VS2, sheet, +3% uniaxial strain in its plane, at right angles to a shortest lattice vector, other dimensions held by SevenNet-0 (machine-learned potential) → strain energy per atom 4.860 meV/atom, uniaxial stress as force per unit width (positive for tension) 1.688 N/m
NbMo3C2N2 (P3m1, #156), uniaxial [11-20] strain of +1.6% by PBEsol → mean density of states in a window of roughly ±0.2 eV centred on EF 0.348 states/eV per atom, strain energy per atom 4.281 meV/atom, σ (uniaxial, tension positive) 8.333 GPa
2H-molybdenum(IV) telluride, +2% equibiaxial strain in (0001) by rev-vdW-DF2 → lattice parameter a 3.605 angstrom, unit-cell edge length c 13.92 angstrom, ρ_calc 7.446 g cm⁻³, ⟨dNN⟩ 2.745 angstrom, minimum distance from Te to its nearest neighbors 2.745 angstrom, maximum first-shell Te–neighbour separation r_max 2.745 angstrom [lab value: unstrained MoTe2 (2H, P63/mmc): a = 3.519, c = 13.964 Å (slightly Te-deficient, MoTe2-x with x 0.01 to 0.1); unstrained MoTe2 (P63/mmc): density = 7780 kg/m³]
Pb3ZrHf2O9 (Cm, #8) by PBEsol (remark: doubtful) → harmonic average of the effective mass of holes over crystal directions 0.849 mₑ
SrAl2ZrO6 (P4/mmm, #123) by rSCAN → electron effective mass m* 0.65 mₑ
MgZnO2 (P3m1, #156), ordering with P3m1 symmetry, 12% of pairs unlike by r2SCAN (remark: doubtful: it includes the strain energy of another functional's geometry) → relative energy vs. the P3m1 ordering with 25% heteroatomic pairs 0.971 meV/atom
CuTe2Cl, free-standing 2D crystal, biaxial strain ε∥ = +3.6% by r2SCAN → E_vac − E_CBM 4.2 eV
Sn2SiGeO8 (Pmmm, #47) by PBEsol → volume 11 Å³ per atom
W2Ta (I4/mmm, #139) by PET-OMat-S (machine-learned potential) → volume 17 Å³ per atom
MnInF5 (Cmcm, #63) by r2SCAN → net spin moment 0.0 μB per atom
FeCo2PtB4 (Pm, #6) by PBE (remark: doubtful) → mean density of states in a window of roughly ±0.2 eV centred on EF 0.237 states/eV per atom
SnZnSe2, free-standing 2D crystal by HSE06@PBE → calculated minimum direct band gap 2.683 eV
SrFe2HfO6 (R32, #155) by PBE (remark: doubtful: it includes the strain energy of another functional's geometry) → E_f -2.1 eV/atom
YLuAl2O6 (P-3m1, #164) by MACE-MPA-0+D3(BJ) (machine-learned potential) → E_f -3.5 eV/atom
Hf2ZrO6 (P-3m1, #164) by HSE06 → calculated minimum direct band gap 5.402 eV
PtNi3Pd2Si2 (Pm, #6) by r2SCAN → mean density of states in a window of roughly ±0.2 eV centred on EF 0.468 states/eV per atom
La3Mg (Pm-3m, #221) by PBEsol (remark: doubtful) → mean density of states in a window of roughly ±0.2 eV centred on EF 1.257 states/eV per atom
Hf3Ge2 (P63/mmc) by r2SCAN+SOC → mean density of states in a window of roughly ±0.2 eV centred on EF 0.707 states/eV per atom
ScGa2N3 (P3m1, #156), lattice parameters set to ScIn2N3 values by PET-OMAD-S (machine-learned potential) → lowest zone-center optical phonon frequency (negative if imaginary) 106.6 cm-1
Ga2AlN3 (P3m1), +1.5% biaxial strain in the (0001) plane, other dimensions held by HSE06@PBE → calculated VBM–CBM gap 3.3 eV [lab value: Ga2AlN3 (alloy, P63mc): band gap = 4.09 eV (film, photoluminescence peak)]
TaNbMo2Co12 (P-6m2, #187), +0.5% equibiaxial strain in (0001) by PBE → net spin moment 0.3 μB per atom
21R-SiC (R3m), -0.75% uniaxial strain along [0001] by PBEsol → electron effective mass m* 0.44 mₑ [lab value: unstrained SiC (alpha, wurtzite, P63mc): electron mass = 0.6 m_e (300 K)]
Y2SiGeO7 (Cm, #8), uniaxial [010] strain of -3% by r2SCAN → lattice parameter a 6.982 angstrom, lattice parameter b 8.798 angstrom, unit-cell edge length c 4.896 angstrom, ρ_calc 4.394 g cm⁻³, ⟨dNN⟩ 1.777 angstrom, minimum distance from Y to its nearest neighbors 2.209 angstrom
Si7Ge (P-43m, #215) by LDA → volume 20 Å³ per atom